{"compound": "HfAlSi", "space_group": "P-62m", "method": "PET-OMAD-S (machine-learned potential)", "G_VRH [GPa]": 62.23, "Hill-averaged Young's modulus [GPa]": 160.4, "second-order elastic constant C11 [GPa]": 204.2, "second-order elastic constant C12 [GPa]": 93.44, "second-order elastic constant C13 [GPa]": 82.94, "second-order elastic constant C33 [GPa]": 213.0}
{"compound": "SrCuZn2Sn", "space_group": "Imm2", "method": "DFT-PBEsol", "polycrystalline longitudinal sound velocity [km/s]": 3.978, "shear sound speed (polycrystalline) [km/s]": 2.168, "ΘD (elastic) [K]": 263.4}
{"compound": "double perovskite Ba2MgWO6", "space_group": "Fm-3m", "method": "DFT (LDA)", "remark": "doubtful: it includes the strain energy of another functional's geometry", "formation enthalpy [eV/atom]": -3.12}
{"compound": "Al2HgSe4", "space_group": "P-42m", "method": "DFT-HSE06", "formation enthalpy [eV/atom]": -0.81}
{"compound": "AlN5Sc2Y2", "space_group": "R3m", "system": "uniaxial strain ∥ [1-100]: -1%", "method": "CAM-B3LYP+SOC", "calculated band gap Eg [eV]": 3.93}
{"compound": "β-As2BaZn2", "space_group": "I4/mmm", "method": "optB86b-vdW", "formation enthalpy [eV/atom]": -0.68}
{"compound": "Ca2MgNP", "space_group": "P4/mmm", "method": "SCAN+rVV10", "volume [A^3/atom]": 18.6}
{"compound": "Ruddlesden-Popper Sr2TiO4", "space_group": "I4/mmm", "experiment": "band gap = 3.52 eV (powder, 295 K, diffuse reflectance)", "method": "DD-r²SCANH", "calculated band gap Eg [eV]": 4.31}
{"compound": "PbSe2Te2Zn3", "space_group": "Amm2", "method": "DFT-PBEsol", "bulk modulus B0 [GPa]": 45}
{"compound": "Cu2S2SiTe", "space_group": "Cc", "method": "DFT-HSE06", "volume [A^3/atom]": 20.3}
{"compound": "AuBrO2Sr2", "space_group": "R-3m", "system": "using the Sr2AuO2Cl cell parameters", "method": "DFT-r2SCAN", "average nearest-neighbor distance [angstrom]": 2.331, "average nearest-neighbor distance at the 12-coordinate Br site [angstrom]": 3.388}
{"compound": "strontium zinc oxide (SrZnO2)", "space_group": "Cmcm", "experiment": "SrZnO2 (Pnma): band gap = 3.95 eV (nanostructure, optical absorption edge)", "method": "DFT-HSE06", "calculated band gap Eg [eV]": 3.77}
{"compound": "AgGaTe2", "space_group": "I-42d", "method": "DFT-r2SCAN", "G_VRH [GPa]": 18.14, "Hill-averaged Young's modulus [GPa]": 48.16, "second-order elastic constant C11 [GPa]": 63.11, "second-order elastic constant C12 [GPa]": 37.96, "second-order elastic constant C13 [GPa]": 39.32, "second-order elastic constant C33 [GPa]": 58.79}
{"compound": "Mo3NbS2Se6", "space_group": "P3m1", "method": "r²SCAN+rVV10", "average DOS within approximately ±0.4 eV of the Fermi level [states/eV per atom]": 0.207}
{"compound": "D03 triiron aluminide", "system": "+3.6% biaxial strain parallel to (111), zero out-of-plane strain", "method": "DFT-r2SCAN", "remark": "without LO-TO splitting", "highest Γ-point phonon frequency [1/cm]": 338}
{"compound": "Na7NbO6", "space_group": "R3", "method": "DFT-r2SCAN", "remark": "without LO-TO splitting", "highest Γ-point phonon frequency [1/cm]": 658}
{"compound": "Bi2Cd4O", "space_group": "I4/mmm", "method": "DFT-r2SCAN", "ρ_calc [g/cc]": 8.790, "average nearest-neighbor distance [angstrom]": 2.505, "cell parameter a [angstrom]": 4.778, "lattice parameter c [angstrom]": 14.62, "average first-shell bond length around the Cd site [angstrom]": 2.364}
{"compound": "BaLi4P2", "space_group": "R-3m", "method": "DFT-r2SCAN", "formation enthalpy [eV/atom]": -0.96}
{"compound": "F2OSeY2", "space_group": "R-3m", "method": "DFT-PBEsol", "ε(0)": 14.9}
{"compound": "Cu2NiW", "space_group": "P4/mmm", "method": "r²SCAN+rVV10", "formation enthalpy [eV/atom]": 0.48}
{"compound": "MoSiV", "space_group": "P4/nmm", "method": "MACE-MPA-0 (machine-learned potential)", "remark": "doubtful: the cell is unstable against strain in DFT", "second-order elastic constant C11 [GPa]": 184.7, "second-order elastic constant C12 [GPa]": 241.0, "second-order elastic constant C13 [GPa]": 134.7, "second-order elastic constant C33 [GPa]": 423.8, "second-order elastic constant C44 [GPa]": 86.57}
{"compound": "Ca2CuAuN", "space_group": "P4/mmm", "method": "DFT-HSE06", "calculated band gap Eg [eV]": 0.00}
{"compound": "As2BaNiV", "space_group": "I-4m2", "system": "using the BaVNiP2 cell parameters", "method": "DFT-r2SCAN", "lowest zone-center optical phonon frequency (negative if imaginary) [1/cm]": 100.5}
{"compound": "C2SiTi", "space_group": "P-4m2", "system": "uniaxial strain ∥ [001]: -2%", "method": "mTASK", "calculated direct band gap [eV]": 0.911}